First-principles data

- Ga4TeSe3 in P3m1, neutral Se vacancy (site 3 of 3), 32-atom cell, from the pure elements: PBE+D3(BJ) formation energy 3.08 eV
- PtTiS4 in P-3m1, neutral vacant Pt site, calculated in a cell of 24 atoms: GFN1-xTB (tight binding) (remark: doubtful: it relaxed to a cell whose proportions differ from the given one's by over 8%) average DOS within approximately ±0.4 eV of the Fermi level 0.830 states/eV per atom
- Hf3Zr2S10 in C2/m, sheet, 2 layers: PBE+D3(BJ) electron affinity (EA) 5.28 eV
- ScYN2 in P4/mmm, (110) slab, slab thickness = 11.8 Å: WC (remark: doubtful: the gap is so narrow that the bands may be crossed or inverted) computed electronic band gap 0.03 eV
- ordered TaWMoAs2.5P0.5 in Cm: RPBE average DOS within approximately ±0.4 eV of the Fermi level 0.449 states/eV per atom
- MnP-type PtGe in Pnma, (010) surface, 7.4 Å film: DFT-PBEsol computed electronic band gap 0.00 eV [lab value: bulk PtGe (B31, Pnma): band gap = 0 eV (a metal, no gap)]
- ordered CuGa0.5Al0.5S2 in I-4, Ge dopant on an Al site, substituted fraction x = 1/4: DFT-PBE a-axis length 5.376 Å, lattice parameter c 10.66 Å, mean dopant–neighbour distance over the 4 closest atoms 2.441 Å, ΔV_atom/V_atom 1.439 %
- ordered In0.5Ga0.5Se in P63mc, ultrathin sheet, 4-layer: PBE+D3(BJ) computed electronic band gap 0.57 eV
- SnC (tin monocarbide) in P63mc, neutral vacant C site (site 1 of 2), 32-atom supercell, Sn-rich conditions: PBE+D3(BJ) formation energy 1.87 eV
- moganite (SiO2) in C2/c, (001) surface, 3.4 Å film: DFT-r2SCAN ionization energy 8.77 eV [lab value: SiO2 (amorphous): ionisation energy = 9.4 eV]
- LaKSi2O6 in Pmn21: PBE+D3(BJ) direction-averaged hole mass mh (harmonic mean) 4.332 m0
- AgCrSe2 in R3m: DFT-PBE a-axis length 3.753 Å, lattice parameter c 21.08 Å, volumetric mass density 6.157 g/cm³, mean nearest-neighbour distance 2.547 Å, shortest interatomic distance 2.529 Å [lab value: a = 3.684, c = 21.238 Å (layered R3m, ordered Ag, powder, 300 K, hexagonal setting, X-ray diffraction)]
- TaMo2Cu2Al6 in Cm, neutral Ta-on-Mo antisite (next to 8 Al, 3 Cu and 1 Mo), 33-atom cell, from the pure elements: AM05 (remark: doubtful: it includes the strain energy of another functional's geometry) formation energy -0.05 eV
- PtAlMo6 in Pm-3: EAM (force field) modulus of rigidity (Hill average) 103.4 GPa, Young's modulus E in the Hill approximation 269.9 GPa, largest normal-mode wavenumber at the simulation cell's Brillouin-zone center 332.5 cm-1, formation energy referenced to the Pm-3n phases of Mo3Al and Mo3Pt 3.059 meV/atom, Poisson's ratio from the Hill-averaged bulk and shear moduli 0.305, longitudinal wave velocity of the polycrystalline aggregate 6.014 km s⁻¹
- ordered Ge0.5Si0.5O2 in P-421m, (001) slab, slab thickness = 5.6 Å: DFT-PBEsol computed electronic band gap 2.82 eV
- ordered AlP0.5Sb0.5 in R3m, (11-20) slab, slab thickness = 6.2 Å: DFT-PBEsol mean nearest-neighbour distance 2.426 Å, z_max − z_min of the slab's atomic positions 4.926 Å, shortest interatomic distance 2.321 Å
- YSn3 in Pm-3m, (111) surface, 8.0 Å film: DFT-PBEsol work function 4.03 eV
- GaLiNa2As2 in Cmce: PBE+D3 computed electronic band gap 0.67 eV
- Al6CuAg in P4/mmm: DFT-PBE average DOS within approximately ±0.4 eV of the Fermi level 0.343 states/eV per atom
- BeSiP2, (11-20) film, about 11 Å thick (on the ordered crystal's own axes), with As for the outermost P: PBEsol+D3 ionization energy 5.12 eV
- CuCo4 in Immm: DFT-r2SCAN average DOS within approximately ±0.2 eV of the Fermi level 0.645 states/eV per atom, spin polarisation of the electronic states near the Fermi level -59.04 %, highest spin magnetic moment among all atomic sites 1.828 μ_B
- InCoO3 in P63/mmc, Zn substituting for Co, 1 in 6: DFT-PBE average DOS within approximately ±0.4 eV of the Fermi level 0.556 states/eV per atom, spin polarisation of the electronic states near the Fermi level -63.00 %, total spin magnetic moment of the cell 8.464 μ_B, highest spin magnetic moment among all atomic sites 1.442 μ_B
- 8H-SiC in P63mc, P substituting for C (site 2 of 4), 12.5% P: rSCAN (remark: doubtful) total spin magnetic moment of the cell 0.205 μ_B, highest spin magnetic moment among all atomic sites 0.014 μ_B
- CoP3 in Im-3, Te substituting for P, 4.17% Te: DFT (LDA) (remark: doubtful) average DOS within approximately ±0.4 eV of the Fermi level 0.169 states/eV per atom
- Sc3BiSeTe5 in Cm, ultrathin sheet, 1L: DFT (LDA) enthalpy of formation -0.86 eV atom⁻¹
- SnSrS3 in Pnma: PBE0@PBE computed electronic band gap 2.16 eV
- AuAgK2O4 in P-1: SevenNet-l3i5+D3(BJ) (machine-learned potential) bulk modulus B0 54 GPa
- HgZn2SeTe2 in P3m1, neutral interstitial Cu, calculated in a cell of 24 atoms: DFT-PBEsol maximum displacement of a host atom from its unrelaxed position 0.125 Å
- CrNb4N5 in I4/mmm, (001) slab, slab thickness = 11.0 Å: DFT-PBEsol (remark: not the ground state) spin polarisation of the electronic states near the Fermi level 21.80 %
- ordered Sc0.5Al0.5N in P4/mmm, (110) slab, slab thickness = 8.7 Å: DFT-PBEsol (remark: doubtful: it includes the strain energy of another functional's geometry) surface energy σ 1.21 J/m^2
- Pt3S2Se4 in P3m1: r2SCAN+D3(BJ) a-axis length 3.670 Å, lattice parameter c 15.53 Å
- orthorhombic magnesium silicon nitride in Pna21, Ga dopant on a Si site, substituted fraction x = 1/8: DFT-PBEsol a-axis length 5.339 Å, b lattice parameter 6.487 Å, lattice parameter c 5.020 Å, mean dopant–neighbour distance over the 4 closest atoms 1.915 Å, ΔV_atom/V_atom 1.979 %